First-principles data

compound & space group & case & theory & remark & result & measured \\
\hline
ThCr2Si2-type BaFe$_{2}$As$_{2}$(1 0 1) & - & slab thickness = 7.6 Å & PBEsol & doubtful: it includes the strain energy of another functional's geometry & surface formation energy 1.11 J/m2 & - \\
Li8H6O6BrCl & Pm & - & PBEsol & - & energy of mixing ΔE$_{mix}$ (reference states: Li$_{4}$H$_{3}$O$_{3}$Br and Li$_{4}$H$_{3}$O$_{3}$Cl, both in space group P21/m) 1.330 meV per atom & - \\
β-GaS & P63/mmc & sheet, 4 layers & HSE06@PBE & - & E$_{vac}$ − E$_{CBM}$ 3.68 eV & - \\
AgCuS & Cmcm & (010) surface, 10.3 Å film & PBE & - & ionisation energy 4.81 eV & - \\
MoWO$_{4}$Cl$_{4}$ & No. 6 & - & r2SCAN & doubtful: it includes the strain energy of another functional's geometry & energy of mixing ΔE$_{mix}$ (reference states: WO$_{2}$Cl$_{2}$ and MoO$_{2}$Cl$_{2}$, both in space group Pmc21) 3.011 meV per atom & - \\
NiSBr & No. 59 & 2D sheet, layer count 2 & rev-vdW-DF2 & - & ⟨d$_{NN}$⟩ 2.301 angstrom; vertical height h between the lowest and highest atoms 13.10 angstrom; mean layer spacing 7.731 angstrom & - \\
calcium chloride CaCl$_{2}$ & No. 225 & (3 1 1) face, slab thickness = 10.0 Å & LDA & - & surface formation energy 0.51 J/m2 & - \\
iridium cobalt cadmium silicide IrCoCdSi & No. 99 & - & LDA & - & computed VBM–CBM gap 0.00 eV & - \\
Ti$_{4}$FeCo$_{3}$ intermetallic & No. 229 & - & PBEsol & - & formation energy from the elements -0.43 eV/atom & - \\
CdCl2 & Pnnm & (001) surface, 3.9 Å film & r2SCAN & - & ⟨d$_{NN}$⟩ 2.525 angstrom; film thickness (nucleus to nucleus) 2.519 angstrom; shortest nearest-neighbor distance 2.525 angstrom & - \\
BiSbSe$_{2}$Te & - & neutral missing selenium atom (next to 2 Bi and 1 Sb) in a sheet, supercell of 20 atoms & PBEsol & - & vertical height h between the lowest and highest atoms 7.161 angstrom; average outward displacement of the defect's nearest neighbors -0.056 angstrom; maximum change in position of a host atom 0.167 angstrom & - \\
GaAlAsSb & R3m & (11-20) surface, 10.6 Å film & PET-MAD-S 1.6 (machine-learned potential) & - & surface formation energy 0.65 J/m2 & - \\
Hf$_{2}$GeSiO$_{8}$ & No. 82 & neutral missing hafnium atom (site 1 of 2), vs. pure elements, 24 atoms/cell & PBE & - & ΔE$_{f}$ 16.40 eV & - \\
CaAl2Si2 & P-3m1 & (11-20) surface, 8.3 Å film & PBEsol & - & ⟨d$_{NN}$⟩ 2.564 angstrom; film thickness (nucleus to nucleus) 6.521 angstrom; shortest nearest-neighbor distance 2.444 angstrom & - \\
GeBi$_{2}$Te$_{4}$ & No. 160 & 2D sheet, 1L nanosheet & rVV10 & - & ⟨d$_{NN}$⟩ 3.064 angstrom; vertical height h between the lowest and highest atoms 11.52 angstrom; unit-cell edge length a 4.373 angstrom & - \\
ordered Mg$_{0.5}$Cd$_{0.5}$Te(11$\bar{2}$0) & No. 160 & slab thickness = 4.6 Å & PBE & - & E$_{vac}$ − E$_{CBM}$ 3.31 eV & - \\
iron antimonide FeSb$_{2}$ & - & (010)-oriented film, roughly 13 Å in thickness, outermost Sb sites occupied by P & PBEsol & - & ⟨d$_{NN}$⟩ 2.385 angstrom; vertical height h between the lowest and highest atoms 10.41 angstrom; distance from a substituent to the closest unsubstituted atom of the slab 2.135 angstrom & - \\
MoW2O9 & P-3m1 & - & PBEsol & - & formation energy from the elements -2.08 eV/atom & - \\
NaCl-type CaSe(1 1 0) & - & slab thickness = 6.3 Å & PBEsol & - & E$_{vac}$ − E$_{CBM}$ 2.82 eV & CaSe (Fm-3m): electron affinity 2.32 eV (temperature dependence of conductivity and thermionic emission) \\
barium lanthanum bismuth chloride BaLaBiCl$_{8}$ & No. 5 & - & AM05 & doubtful & average electron effective mass 1.07 mₑ & - \\
In2BAs3 & Imm2 & (100) surface, 7.8 Å film & RPBE & doubtful: it includes the strain energy of another functional's geometry & surface formation energy 0.17 J/m2 & - \\
PbSi$_{3}$C$_{4}$ & No. 25 & neutral interstitial copper, vs. pure elements, 32 atoms/cell & PET-OMat-S+D3(BJ) (machine-learned potential) & - & ΔE$_{f}$ 3.89 eV & - \\
ordered AlSb$_{0.5}$As$_{0.5}$ & No. 115 & - & PBE+D3(BJ) & - & bulk modulus B$_{0}$ 60 GPa & - \\
ScGa$_{2}$PO$_{7}$ & No. 8 & - & LDA & - & average electron effective mass 0.46 mₑ & - \\